[SevenNet-l3i5 (machine-learned potential)] rhombohedral LiBrF₆ [#148] (remark: doubtful: it relaxed to a cell whose proportions differ from the given one's by over 8%; without LO-TO splitting): top optical phonon = 594 cm⁻¹
[LDA] rock-salt TiN [Fm-3m] (remark: without LO-TO splitting): top optical phonon = 553 cm⁻¹
[MACE-MPA-0 (machine-learned potential)] orthorhombic CuGe₃Te₄ [#65] (remark: without LO-TO splitting): top optical phonon = 163 cm⁻¹
[r²SCAN] tetragonal YInN₂ [#123] (remark: without LO-TO splitting): top optical phonon = 479 cm⁻¹
[PET-OMat-S (machine-learned potential)] tetragonal Sc₂Ru₃Cu₃C₂ [#115] (remark: without LO-TO splitting): top optical phonon = 653 cm⁻¹
[PBE] hexagonal NbMoN₂ [#187] (remark: without LO-TO splitting): top optical phonon = 556 cm⁻¹
[PET-OMAD-S (machine-learned potential)] monoclinic YSc₂AlN₄ [#8] (remark: without LO-TO splitting): top optical phonon = 652 cm⁻¹
[PBEsol] zinc-blende AlP [#216] (remark: without LO-TO splitting): top optical phonon = 436 cm⁻¹ [expt.: zone-centre TO phonon = 13.2 THz]
[PBEsol] cubic Zr₃TiO₈ [#215] (remark: without LO-TO splitting): top optical phonon = 725 cm⁻¹
[CHGNet 0.3.0 (machine-learned potential)] orthorhombic HfTi₂NbO₈ [#65] (remark: without LO-TO splitting): top optical phonon = 644 cm⁻¹
[SevenNet-0 (machine-learned potential)] tetragonal RuVSi₄ [#123] (remark: without LO-TO splitting): top optical phonon = 370 cm⁻¹
[SevenNet-0 (machine-learned potential)] monoclinic InAl₃O₆ [#8] (remark: without LO-TO splitting): top optical phonon = 775 cm⁻¹
[PET-MAD-S 1.6 (machine-learned potential)] hexagonal AgCuAl₂ [#187], -1.5% biaxial strain in the (0001) plane (remark: without LO-TO splitting): top optical phonon = 288 cm⁻¹
[MACE-MPA-0 (machine-learned potential)] orthorhombic ScTaO₄ [#65] (remark: without LO-TO splitting): top optical phonon = 775 cm⁻¹
[GFN1-xTB (tight binding)] orthorhombic RuNi₃Si₈ [#65] (remark: without LO-TO splitting): top optical phonon = 306 cm⁻¹
[LDA] defect chalcopyrite CdGa2Te4 [I-4] (remark: without LO-TO splitting): top optical phonon = 222 cm⁻¹ [expt.: highest zone-centre phonon = 234 cm⁻¹ (Raman scattering)]
[SevenNet-0 (machine-learned potential)] tetragonal HfRuSe₄ [#123] (remark: without LO-TO splitting): top optical phonon = 204 cm⁻¹
[PBEsol] rhombohedral TlAlSSe [#160], +2.25% biaxial strain in the (0001) plane, other dimensions held (remark: without LO-TO splitting): top optical phonon = 344 cm⁻¹
[SevenNet-l3i5 (machine-learned potential)] Pt2Cu2Al [I4/mmm] (remark: doubtful: it relaxed to a cell whose proportions differ from the given one's by over 8%; without LO-TO splitting): top optical phonon = 339 cm⁻¹
[revPBE+D3(BJ)] cubic Li₃Sb (remark: without LO-TO splitting): top optical phonon = 412 cm⁻¹
[MACE-MPA-0 (machine-learned potential)] cubic Hg₂Nb₂O₇ [#227], -0.5% biaxial strain in the (001) plane (remark: without LO-TO splitting): top optical phonon = 817 cm⁻¹
[LDA] rhombohedral Sb₂Te₃ [#166], +2% biaxial strain in the (0001) plane (remark: without LO-TO splitting): top optical phonon = 162 cm⁻¹ [expt.: unstrained Sb2Te3 (R-3m): highest zone-centre phonon = 166.4 cm⁻¹ (Raman)]
[PET-OMat-S (machine-learned potential)] rhombohedral Hg₂AsBr [#160] (remark: without LO-TO splitting): top optical phonon = 186 cm⁻¹
[r²SCAN] tetragonal Pb₂HfTiO₆ [#107], at 7.5 GPa (remark: without LO-TO splitting): top optical phonon = 867 cm⁻¹
[PBE] rhombohedral LaTiAl₂O₆ [#155] (remark: without LO-TO splitting): top optical phonon = 744 cm⁻¹
[Tersoff (force field)] 2H-SiC [P63mc], -1% uniaxial strain along [0001] (remark: without LO-TO splitting): top optical phonon = 1012 cm⁻¹ [expt.: unstrained SiC (3C (zinc blende), F-43m): highest zone-centre phonon = 797.5 cm⁻¹ (292 K, FTIR reflectance)]
[PBEsol] tetragonal YScInN₃ [#107] (remark: without LO-TO splitting): top optical phonon = 576 cm⁻¹
[PBEsol] rhombohedral PbSnS₂ [#166] (remark: without LO-TO splitting): top optical phonon = 227 cm⁻¹
[GFN1-xTB (tight binding)] NbW3S7Se [P3m1] (remark: without LO-TO splitting): top optical phonon = 439 cm⁻¹
[SevenNet-0 (machine-learned potential)] ScSbSeTe2, sheet, +2% biaxial strain in its plane (remark: without LO-TO splitting): top optical phonon = 197 cm⁻¹
[r2SCAN+rVV10] rhombohedral Sb₂Se₂Te [#166], +2% biaxial strain in the (0001) plane (remark: without LO-TO splitting): top optical phonon = 186 cm⁻¹
[Stillinger-Weber (force field)] CdZnSeTe [P3m1] (remark: without LO-TO splitting): top optical phonon = 297 cm⁻¹